Calculated properties

the study of adsorption in BEEF-vdW (on RPBE's structures) run on Cu3AsTe4 in P63mc, (11-20) surface, slab: large finished: BEEF-vdW ensemble uncertainty in the H adsorption energy = 0.28 eV, Bayesian error estimate for the CO adsorption energy (BEEF-vdW) = 0.12 eV, BEEF-vdW ensemble spread of the difference between the H* and CO* binding energies = 0.21 eV
DFT (PBEsol) run on Na3Ga3Te2O12 in Ia-3d finished: bulk elastic modulus = 106 GPa
DFT (r2SCAN) run on Li2Al2W3TeO16 in Cmm2 finished: modulus of rigidity = 102 GPa, elastic modulus (E) = 257 GPa
DFT (r2SCAN) run on Sr2Gd5As5O2 in I4/mmm (remark: the magnetic order is undecided) finished: highest magnetic moment on any atom = 7.03 μB, saturation magnetization = 0.00 T, absolute value of the spin polarization at EF = 0.00 %, FM stabilisation energy against the most favourable competing order = -3 meV per magnetic atom
r2SCAN+rVV10 run on Sr2XeF8 in P4/mnc finished: net magnetization = 0.00 μ_B/atom
r2SCAN+rVV10 run on Bi2In13Se21 in R-3 finished: computed electronic band gap = 0.00 eV
DFT (r2SCAN) run on gamma-CaP2O6 in Cc, (10-1) surface finished: γ_surf = 0.85 J/m^2
r2SCAN+rVV10 run on Cd(OH)Cl in R3m finished: energy of the next band above the CBM at the same k-point, relative to the CBM = 3.99 eV, smallest energy separation to the next band among states near the valence band maximum = 0.00 eV, hole effective mass in the lightest direction = 2.55 m_e, hole effective mass in the heaviest direction = 3.56 m_e, abs(Ev↑ − Ev↓) = 0.00 eV, splitting between the top two valence bands at the VBM = 0.00 eV
DFT (r2SCAN) run on anti-CdI2-type Ti2O in P-3m1 finished: formation energy = -1.98 eV/atom
DFT (r2SCAN) run on Cd5Ga6O14 in Cmc21 finished: bulk elastic modulus = 115 GPa
hybrid DFT (HSE06) run on ZnAl2GeAs4 in I-42m finished: formation energy = -0.41 eV/atom
rev-vdW-DF2 run on Y4C2Se in R-3m finished: volumetric mass density = 5.06 g/cm³, decomposition energy (negative if stable) = 19 meV atom⁻¹, density of states at the Fermi energy = 0.43 per eV per atom
r2SCAN+rVV10 run on Lu2NiSb2 in I-42d finished: volume per atom = 23.1 Å^3/atom
DFT (r2SCAN) run on Li3Mn2N2 in Pmma finished: highest magnetic moment on any atom = 3.17 μB, saturation magnetization = 0.00 T, absolute value of the spin polarization at EF = 0.00 %, FM stabilisation energy against the most favourable competing order = -245 meV per magnetic atom
hybrid DFT (HSE06) run on TlS in C2/c finished: computed min. direct gap = 1.21 eV, computed E_gap with SO coupling = 1.18 eV; vs measured: TlS (I4/mcm): band gap = 0.94 eV (thermal gap from electrical transport); TlS (TlS II, α-NaFeO2 type, R-3m): optical gap = 1.0 eV (298 K, high-pressure phase retained at ambient pressure, uncertainty 0.1 eV, optical absorption)
hybrid DFT (HSE06) run on Mg38GeO40 in I4/m finished: net magnetization = 0.00 μ_B/atom